Simulation summary

Measurements on HfPd2Al (cubic Heusler, Fm-3m) find a Debye temperature of 177 K (calorimetric, heat capacity). Within DFT (PBEsol), HfPd2Al (P6_3/mmc) is found to have an elastic constant C33 of 279.6 GPa, an elastic constant C44 of 49.46 GPa, a Poisson's ratio (Hill average) of 0.341, a longitudinal speed of sound in a polycrystal of 4.870 km/s, a transverse speed of sound in a polycrystal of 2.393 km/s and an elastic Debye temperature of 313.9 K. Within DFT (PBEsol), Ta3Nb2 (R-3m) is found to have an elastic constant C33 of 287.2 GPa, an elastic constant C44 of 62.95 GPa, a Poisson's ratio (Hill average) of 0.359, a longitudinal speed of sound in a polycrystal of 4.509 km/s, a transverse speed of sound in a polycrystal of 2.113 km/s and an elastic Debye temperature of 272.4 K. Ta2BP (P6_3/mmc) was studied in hybrid DFT (HSE06), where its elastic constant C33 equals 466.4 GPa, its elastic constant C44 equals 237.3 GPa, its Poisson's ratio (Hill average) equals 0.213, its longitudinal speed of sound in a polycrystal equals 6.219 km/s, its transverse speed of sound in a polycrystal equals 3.756 km/s and its elastic Debye temperature equals 514.6 K. HfZrNi4Al2 (P-6m2) was studied in DFT (PBEsol), where its elastic constant C33 equals 261.3 GPa, its elastic constant C44 equals 65.34 GPa, its Poisson's ratio (Hill average) equals 0.313, its longitudinal speed of sound in a polycrystal equals 5.640 km/s, its transverse speed of sound in a polycrystal equals 2.942 km/s and its elastic Debye temperature equals 405.2 K. Within DFT (PBEsol), Ta6IrPd (I4/mmm) is found to have an elastic constant C33 of 324.8 GPa, an elastic constant C44 of 91.68 GPa, a Poisson's ratio (Hill average) of 0.377, a longitudinal speed of sound in a polycrystal of 4.321 km/s, a transverse speed of sound in a polycrystal of 1.923 km/s and an elastic Debye temperature of 252.3 K. Within DFT (PBEsol), Sc3RhAl3Sn2 (P-62m) is found to have an elastic constant C33 of 173.6 GPa, an elastic constant C44 of 80.75 GPa, a Poisson's ratio (Hill average) of 0.233, a longitudinal speed of sound in a polycrystal of 5.739 km/s, a transverse speed of sound in a polycrystal of 3.386 km/s and an elastic Debye temperature of 418.2 K. Within vdW-DF2, MgZn3Se2Te2 (P3m1) is found to have an elastic constant C33 of 78.98 GPa, an elastic constant C44 of 14.45 GPa, a Poisson's ratio (Hill average) of 0.299, a longitudinal speed of sound in a polycrystal of 3.719 km/s, a transverse speed of sound in a polycrystal of 1.992 km/s and an elastic Debye temperature of 213.7 K. Within HISS+SOC, CsRbOsO4 (I-4) is found to have an elastic constant C33 of 18.37 GPa, an elastic constant C44 of 2.05 GPa, a Poisson's ratio (Hill average) of 0.396, a longitudinal speed of sound in a polycrystal of 2.205 km/s, a transverse speed of sound in a polycrystal of 0.917 km/s and an elastic Debye temperature of 102.5 K.